Calculated properties

LDA run on fluorite TiO2 (Fm-3m) (remark: without LO-TO splitting) finished: highest phonon wavenumber at q = 0 (without LO–TO splitting) = 594 cm-1 [experiment: TiO2 (rutile, P42/mnm): highest zone-centre phonon 826 cm⁻¹ (B2g, highest Raman-active mode)]
PET-OMat-S (machine-learned potential) run on Co3S4 (Fd-3m) finished: mean atomic volume = 14.3 Å^3/atom [experiment: volume 14.91 Å³/atom (diffraction)]
SCAN run on CaRu2HfO6 (R32) finished: N(E) within ~0.2 eV of EF = 0.843 states/eV per atom, max. atomic spin moment ms = 0.000 μB
PBEsol run on tetragonal Al1 In5 P6 (P-4m2) finished: mean atomic volume = 24.5 Å^3/atom
GW (G0W0 from PBE) run on SnSi2 (I-4m2) finished: computed electronic band gap = 0.69 eV
PBEsol run on tetragonal O2 Pd1 Sr1 (P4/mmm) finished: lattice parameter along the a axis = 4.044 angstrom, cell parameter along the c axis = 3.390 angstrom, density = 6.772 g/cm³, average distance from each atom to its closest neighbor = 2.176 angstrom, min. O–1NN distance = 2.022 angstrom, longest center-to-vertex distance in the O coordination polyhedron = 2.022 angstrom
AM05 run on cubic manganese disulphide (Pa-3) finished: mean atomic volume = 13.5 Å^3/atom
TPSS run on SnWO5 (Pm) (remark: doubtful) finished: average electron effective mass = 0.47 m_e
B3LYP run on inverse perovskite Ba3PbO (Pm-3m), -2.4% biaxial strain in the (001) plane finished: computed Eg (direct) = 0.562 eV
PBE+U run on tetragonal Fe2 O5 Sr1 Y1 (I4/mmm) finished: ΔEf = -2.59 eV per atom
PBE run on orthorhombic Hf1 O8 Ti1 V2 (Cmm2), uniaxial strain ε = -2.4% along [100] finished: N(E) within ~0.4 eV of EF = 0.339 states/eV per atom, max. atomic spin moment ms = 1.275 μB, E_strained − E_unstrained = 6.307 meV atom⁻¹, uniaxial normal stress (compression negative) = -7.334 GPa
r2SCAN+D4 run on tetragonal Al1 Cu2 Ga1 S4 (I-4), (001)-plane biaxial strain: -3% finished: lowest ω_opt(Γ) (< 0 if imaginary) = 84.60 cm-1, average electronic part of the relative permittivity = 6.739, polarization-averaged long-wavelength refractive index = 2.596
PET-MAD-S 1.6 (machine-learned potential) run on hexagonal vanadium(IV) carbide (P63/mmc), atoms initially in the NiAs-type arrangement finished: ΔEf = -0.39 eV per atom [experiment: VC (Fm-3m): formation enthalpy -101.78 kJ/mol, or -0.52746 eV/atom (298 K)]
r2SCAN+rVV10 run on orthorhombic Ge2 Si2 Ta1 Ti1 (F222), uniaxial strain ε = -2.25% along [100] finished: N(E) within ~0.2 eV of EF = 0.259 states/eV per atom
r²SCAN run on trigonal Cu2 Ru4 Ta3 Ti3 (P-3m1), (0001)-plane biaxial strain: +2.4% finished: lattice parameter along the a axis = 4.481 angstrom, cell parameter along the c axis = 10.58 angstrom, density = 10.99 g/cm³, average distance from each atom to its closest neighbor = 2.623 angstrom, min. Ti–1NN distance = 2.592 angstrom, longest center-to-vertex distance in the Ti coordination polyhedron = 3.148 angstrom
PBEsol run on wurtzite ZnSe (P63mc), +3% biaxial strain in the (0001) plane (remark: without LO-TO splitting) finished: highest phonon wavenumber at q = 0 (without LO–TO splitting) = 211 cm-1 [experiment: unstrained ZnSe (zinc blende, F-43m): highest zone-centre phonon 205 cm⁻¹ (powder, 300 K, Raman scattering)]
PBEsol+D3 run on rhombohedral Ge3 N8 Si3 (R3) (remark: doubtful) finished: hole effective mass (harmonic mean over directions) = 1.465 m_e
PBE run on triclinic GST225 (P1) finished: mean atomic volume = 32.1 Å^3/atom
PBEsol run on monoclinic Hf2 O8 Ti1 Zr1 (Pm), +4.5% (010) biaxial strain, out-of-plane dimension fixed (remark: doubtful) finished: hole effective mass (harmonic mean over directions) = 1.317 m_e, E_strained − E_unstrained = 50.77 meV atom⁻¹
PBEsol run on rhombohedral Ga1 In3 O6 (R3), (11-20)-plane biaxial strain: +1.2% finished: mean atomic volume = 12.1 Å^3/atom
PBEsol+D3(BJ) run on rhombohedral Al1 B1 P1 Sb1 (R3m) (remark: without LO-TO splitting) finished: highest phonon wavenumber at q = 0 (without LO–TO splitting) = 700 cm-1
PBEsol run on KScHf2O6 (P4/mmm) (remark: doubtful) finished: average electron effective mass = 0.88 m_e
revTPSS run on orthorhombic Ir1 O8 Ru1 Ti2 (Cmm2) (remark: doubtful: it includes the strain energy of another functional's geometry) finished: ΔEf = -1.86 eV per atom
GLLB-SC run on rhombohedral Ge1 Hf1 O6 Zn2 (R3), (0001)-plane biaxial strain: +1.6% finished: computed electronic band gap = 4.78 eV